Simulation summary

cubic Mo in Im$\bar{3}$m, (110) surface, t$_{film}$ = 17.9 Å; PBE; work function 4.54 eV; vs experimental value: work function = 4.95 eV ((110) face)
hexagonal TiNbCN in P$\bar{6}$m2, $\mathrm{Mn_{Ti}}$ defect (next to 5 N), Mn doping level: 16.7%; r²SCAN; density of states within about 0.4 eV of the Fermi level 0.456 states/eV per atom; spin polarisation near the Fermi level -2.54 %; largest spin moment on one atom 3.122 μB
α-SnO, two-dimensional (2D) nanosheet, number of layers: 3; PBE+D3; electron affinity 3.56 eV; vs experimental value: SnO (P4/nmm): electron affinity = 3.8 eV (printed film about 4 nm thick, UPS)
tetragonal Mo$_2$Co$_2$Ni in I4/mmm, (110) surface, t$_{film}$ = 7.4 Å; PET-OMat-S (machine-learned potential); surface energy 2.59 J/m²
trigonal InGa$_2$Al$_3$P$_6$ in P31m, neutral $\mathrm{V_{Al}}$ defect, 36 atoms per supercell, pure elements as reference; PBE; formation energy 4.91 eV
trigonal Ta$_2$NbSi$_9$C$_{12}$ in P31m; revPBE; density of states within about 0.4 eV of the Fermi level 0.280 states/eV per atom
rhombohedral SnSi$_5$C$_4$Ge$_2$ in R3, $\mathrm{Sb_{Ge}}$ defect (next to 3 Si and 1 Sn), sublattice concentration 1/4; PET-MAD-S 1.6+D3(BJ) (machine-learned potential); substitution energy 1.61 eV
orthorhombic WMoGeSi$_3$ in Amm2; PBEsol; shear modulus (Hill average) 184.1 GPa; Young's modulus (Hill average) 430.0 GPa
tetragonal Bi$_2$O$_2$Te in I4/mmm; r²SCAN; formation energy -0.95 eV per atom
tetragonal Th$_3$Ge$_2$ in P4/mbm, (101) surface, t$_{film}$ = 5.5 Å; PBEsol; density of states within about 0.2 eV of the Fermi level 1.255 states/eV per atom
orthorhombic ordered NiGe$_{0.5}$Si$_{0.5}$ in Pmn2$_1$; LDA; density of states within about 0.2 eV of the Fermi level 0.274 states/eV per atom
orthorhombic YAlO$_3$ in Imma, $\mathrm{Hf_{Y}}$ defect, sublattice concentration 1/8; MACE-MPA-0 (machine-learned potential); substitution energy 1.19 eV
Al$_2$Cu, film, in (100) orientation,, about 9 Å thick, with indium in place of the outermost aluminum; r²SCAN (remark: doubtful); work function 4.18 eV
Ca4TeSe3 in Pm-3m; PBEsol+D3(BJ); formation energy -2.07 eV per atom
cubic Te in Pm$\bar{3}$m, (001) surface, t$_{film}$ = 9.6 Å; PBE; mean distance to the nearest neighbour 3.048 Å; distance between the film's outermost nuclei 6.095 Å; shortest distance between two atoms 3.048 Å
Cs2PdBr4 in P4/mmm; r²SCAN; highest zone-centre vibration of the computed cell 239.6 cm⁻¹
GaAlNAs in R3m, (11-20) surface, 3.5 Å film; PBE; ionization energy 5.33 eV
Hf$_3$Se$_5$S, $\mathrm{Te_{S}}$ defect in a sheet, sublattice concentration 1/4; optB88-vdW; substitution energy 1.51 eV
trigonal AuYSe$_2$ in P3m1; PET-OMat-S (machine-learned potential); elastic constant C44 12.32 GPa; Poisson's ratio (Hill average) 0.344; longitudinal speed of sound in a polycrystal 2.535 km/s; transverse speed of sound in a polycrystal 1.235 km/s; elastic Debye temperature 136.0 K
rhombohedral In$_2$Ga$_2$AlAs$_5$ in R3m; PBE; volume 26.0 Å³ per atom
CaZn2Sb2 in P-3m1, (11-20) surface, 8.8 Å film; PBEsol; surface energy 0.54 J/m²
ZrTi3O8 in Cmmm, (100) surface, 9.7 Å film; revPBE; calculated smallest direct gap 1.593 eV
trigonal SrZn$_2$Sb$_2$ in P$\bar{3}$m1, (10$\bar{1}$1) surface, t$_{film}$ = 13.8 Å; PBEsol; electron affinity 3.94 eV
cubic PbGe in F$\bar{4}$3m, (110) surface, t$_{film}$ = 11.4 Å; LDA; surface energy 0.79 J/m²